- Ni₃Pd₃InSn [Pm], ε_biax = +2% in the (010) plane: vdW-DF2 average DOS within approximately ±0.2 eV of the Fermi level 0.658 states/eV per atom
- Pd9NiAg2 [P4/mmm], -3% biaxial strain in the (001) plane, other dimensions held: PBEsol+SOC average DOS within approximately ±0.4 eV of the Fermi level 1.197 states/eV per atom, largest single-atom μ_orb (magnitude) 0.078 μB
- Sn2PtS6 [P-3m1]: r²SCAN+rVV10 (remark: doubtful: it includes the strain energy of another functional's geometry) formation energy from the elements -0.6 eV atom⁻¹
- Mn₂CP₂O₂ [C2/m]: rev-vdW-DF2 average first-shell bond length around the P site 1.629 Å
- Mg₆Pd₂AlGa [Pmm2]: HSE12s volume 19 Å^3/atom
- Sn₄Si₇C [Pm], ε_biax = +2% in the (010) plane: PBEsol volume 23 Å^3/atom
- Sr₂IrCoSi₂ [P-4m2]: HSE12s average DOS within approximately ±0.2 eV of the Fermi level 0.386 states/eV per atom
- coesite (SiO2) [C2/c], -2.4% uniaxial strain along [001]: DD-RSH-CAM (remark: doubtful: a label or description may not fit the structure that was computed) theoretical smallest valence-to-conduction band gap at the same k-point 10.66 eV; vs measured: unstrained SiO2 (P42/mnm): optical gap 8.75 eV (single crystal, 290 K, optical absorption threshold)
- Mg₄Sn₃ [Immm], at 2 GPa: HISS theoretical band gap E_g 0.0 eV
- Ti₅Pt₄Al [P4/mmm]: HSE06 lowest zone-centre optic mode frequency (negative when imaginary) 52.35 cm-1
- Nb₂Co₂In [P4/mbm]: BEEF-vdW average DOS within approximately ±0.2 eV of the Fermi level 0.773 states/eV per atom
- NbIrPb [F-43m]: LDA arithmetic mean of the Voigt and Reuss shear moduli 60.25 GPa, VRH-averaged elastic modulus E 163.1 GPa, single-crystal elastic constant C11 266.2 GPa, single-crystal elastic constant C12 144.6 GPa, single-crystal elastic constant C44 59.88 GPa
- Ta6W [C2/m], +4.5% biaxial strain in the (010) plane: r²SCAN average DOS within approximately ±0.2 eV of the Fermi level 1.067 states/eV per atom, strain energy 51.94 meV per atom, mean biaxial stress (tension positive) 10.19 GPa
- Nb5Ir7 [Pmm2], +1.2% uniaxial strain along [010]: r²SCAN theoretical band gap E_g 0.0 eV
- Rb₂NaTa₃Se₉ [P-3m1]: TM (remark: doubtful: it includes the strain energy of another functional's geometry) formation energy from the elements -0.7 eV atom⁻¹
- CIN [R3m], at 2 GPa: LDA CBM effective mass 0.55 mₑ
- HfTaNbWSi₂ [Ama2]: SCAN+rVV10 (remark: doubtful: it includes the strain energy of another functional's geometry) E − E(Cm ordering) 0.357 meV per atom
- VSi₂ [Pnma]: MS0 average DOS within approximately ±0.4 eV of the Fermi level 0.601 states/eV per atom
- CuPt₄Ag₃ [P3m1]: MACE-MPA-0 (machine-learned potential) (remark: without LO-TO splitting) ω_max(Γ) 199 cm-1
- Ru₄Ag₂CuNi₅ [Cm], Cm-ordered, unlike-pair fraction 22%: r²SCAN+rVV10 (remark: doubtful: it includes the strain energy of another functional's geometry) formation energy from the elements 0.4 eV atom⁻¹
- V₅Rh₆Ni [Immm]: r²SCAN+rVV10 average DOS within approximately ±0.4 eV of the Fermi level 0.913 states/eV per atom
- W₂CoAl₃ [R-3m], ε_biax = +3% in the (0001) plane: BLYP average DOS within approximately ±0.2 eV of the Fermi level 0.318 states/eV per atom
- La₃NbO₇ [Pnma]: HSE06 volume 15 Å^3/atom; vs measured: volume 14.94 Å³/atom (diffraction)
- NiSi₂P₃ [Cm], Cm ordered phase: HSE06 theoretical band gap E_g 0.0 eV